Task: estimate the MS2 result for ScInAsI (P-6m2, hexagonal) (lattice fixed to that of InGaAsI) (remark: doubtful).
Answer: DOS within ~0.2 eV of EF 0.160 states/eV per atom

Task: estimate the PET-OMAD-S (machine-learned potential) result for SiSn (P3m1, trigonal).
Answer: atomic volume 26.9 Å3/atom

Task: estimate the PBE+D3(BJ) result for MoWO4 (Cm, monoclinic) (at p = 3 GPa).
Answer: static relative permittivity 11.3

Task: estimate the GW (G0W0@PBE) result for vacancy-ordered double perovskite SnCs2Cl6 (Fm-3m, cubic) ((001) in-plane biaxial strain of +1.5%).
Answer: computed minimum direct band gap 5.251 eV
In experiments on unstrained SnCs2Cl6 (cubic vacancy-ordered double perovskite, Fm-3m), the optical gap is 3.97 eV (powder, UV-visible reflectance/absorption).